DFT results

V2MoSe6 (space group P-6m2) by DFT-HSE06 → calculated E<sub>g</sub> 0.40 eV
IrCo<sub>5</sub> (space group P-62m), under +2.4% shear between [1-100] and [0001] by DFT-PBEsol → calculated E<sub>g</sub> 0.00 eV
PbInAlF6 (space group P312) by MS2 → calculated E<sub>g</sub> 3.14 eV
Na2Ag2GeSn (space group P-6m2) by DFT-HSE06 → calculated E<sub>g</sub> 0.00 eV
BaCaAl<sub>4</sub>O<sub>8</sub> (space group Pm), (100) in-plane biaxial strain of -1.5% by WC → calculated E<sub>g</sub> 4.38 eV
Zn<sub>2</sub>Ge<sub>2</sub>PAs<sub>3</sub> (space group Amm2) by DFT-r2SCAN → calculated E<sub>g</sub> 0.00 eV
UNi<sub>4</sub>Zn (space group F-43m) by DFT-r2SCAN → calculated E<sub>g</sub> 0.00 eV
BaPbTaNbO<sub>6</sub> (space group F-43m) by SCAN+rVV10 → calculated E<sub>g</sub> 0.00 eV
Hg<sub>3</sub>SSe<sub>2</sub> (space group P3m1), uniaxial ε_[0001] = +2%, ε<sub>⊥</sub> = 0 by BLYP+D3 → calculated E<sub>g</sub> 0.00 eV
Mg2SnHgSe4 (space group C2/m) by DFT-HSE06 → calculated E<sub>g</sub> 0.00 eV
C<sub>14</sub>H<sub>8</sub>Se<sub>2</sub> (space group Pbca) by HSE06+D3 → calculated E<sub>g</sub> 3.43 eV
RhCo4Ga5 (space group P4/mmm), +0.5% uniaxial strain along [001] by DFT-HSE06 → calculated E<sub>g</sub> 0.00 eV
Ta7Pd6 (space group R-3m) by DFT-HSE06 → calculated E<sub>g</sub> 0.00 eV
As<sub>4</sub>GeS<sub>8</sub> (space group F-43m), at a pressure of 4.5 GPa by PBE0 → calculated E<sub>g</sub> 2.19 eV
chalcopyrite CuGaSe<sub>2</sub> (space group I-42d) by r²SCAN0 → calculated E<sub>g</sub> 2.23 eV; vs measured: band gap 1.7 eV (experimental value quoted from Samanta)
SrAu2 (space group P6/mmm), on the lattice of BaAu2 by HSE12s → calculated E<sub>g</sub> 0.00 eV
CoNi<sub>2</sub>InSb (space group P-6m2), [1-100] axis strained uniaxially by +0.75% by OFR2 → calculated E<sub>g</sub> 0.00 eV
Pb<sub>3</sub>SnSe<sub>3</sub>Te (space group Amm2), (001) in-plane biaxial strain of -2% by CAM-B3LYP (remark: doubtful: the run may have ended in a false, metastable or unconverged electronic or spin state) → calculated E<sub>g</sub> 0.79 eV
ScAgSi2 (space group P4/nmm) by DFT-HSE06 → calculated E<sub>g</sub> 0.00 eV
Pb<sub>6</sub>S<sub>2</sub>SeTe<sub>3</sub> (space group Pmmm), +1.5% (001) biaxial strain, out-of-plane dimension fixed by DFT-HSE06 → calculated E<sub>g</sub> 0.46 eV
C<sub>3</sub>Te<sub>2</sub> (space group Cmce) by HSE06+D3(BJ) → calculated E<sub>g</sub> 0.85 eV
AsRhF6 (space group R-3) by TPSSh → calculated E<sub>g</sub> 2.58 eV
Li<sub>2</sub>MgBr<sub>4</sub> (space group Cmmm), [010] axis strained uniaxially by +0.8% by GLLB-SC → calculated E<sub>g</sub> 7.95 eV
LuIrAl (space group P-62m), constrained to the UIrAl lattice by DFT-HSE06 → calculated E<sub>g</sub> 0.00 eV